DFT results

[r2SCAN+rVV10] α-AgSbS2 (space group #15): V/N = 23 Å³ per atom [observed: volume = 23.17 Å³/atom (diffraction)]
[r2SCAN+U] α-CoNaO2, no spin: V/N = 9 Å³ per atom
[DFT (r2SCAN)] VLi3O4 (space group #31): V/N = 10 Å³ per atom [observed: volume = 10.65 Å³/atom (diffraction)]
[r2SCAN+rVV10] Sn2Te3 (space group #166): V/N = 32 Å³ per atom
[DFT (r2SCAN)] Zr2B (space group #166): V/N = 19 Å³ per atom
[DFT (r2SCAN)] AlAcO3 (space group #221): V/N = 12 Å³ per atom
[DFT (r2SCAN)] CaH4P2O8 (space group #2): V/N = 10 Å³ per atom [observed: volume = 10.05 Å³/atom (diffraction)]
[DFT (r2SCAN)] Ti3IrN (space group Imma): V/N = 14 Å³ per atom
[HSE06+D3] PtNa2S2 (space group #36): V/N = 19 Å³ per atom
[DFT (r2SCAN)] NbIrSr2O6 (space group #12): V/N = 13 Å³ per atom
[r2SCAN+rVV10] Sn2K2S5 (space group #15): V/N = 26 Å³ per atom
[DFT (r2SCAN)] FeCo4Al (space group C2/m): V/N = 11 Å³ per atom
[DFT (r2SCAN)] MgCa3O4 (space group #166): V/N = 13 Å³ per atom
[r2SCAN+rVV10] GaScTe3 (space group #36): V/N = 31 Å³ per atom
[DFT (r2SCAN)] Cu3Au-type Ni3Mn: V/N = 11 Å³ per atom [observed: volume = 11.60 Å³/atom (diffraction)]
[r2SCAN+rVV10] Nb3TiS6 (space group #182): V/N = 18 Å³ per atom
[hybrid DFT (HSE06)] La3SiO2N3 (space group #42): V/N = 14 Å³ per atom
[vdW-DF3-opt2] WSeS (space group #164): V/N = 19 Å³ per atom
[DFT (r2SCAN)] Al5LiS8 (space group #216): V/N = 18 Å³ per atom
[hybrid DFT (HSE06)] CoCrO4 (space group Cmcm): V/N = 12 Å³ per atom [observed: volume = 11.92 Å³/atom (diffraction)]
[DFT (r2SCAN)] double perovskite ScCa2SbO6: V/N = 12 Å³ per atom
[DFT (r2SCAN)] RuMg2NdO6 (space group #7): V/N = 11 Å³ per atom
[DFT (r2SCAN)] Ca6N3HBr2 (space group #164): V/N = 19 Å³ per atom
[r2SCAN+U] K2CoPt2S4 (space group C2/m): V/N = 24 Å³ per atom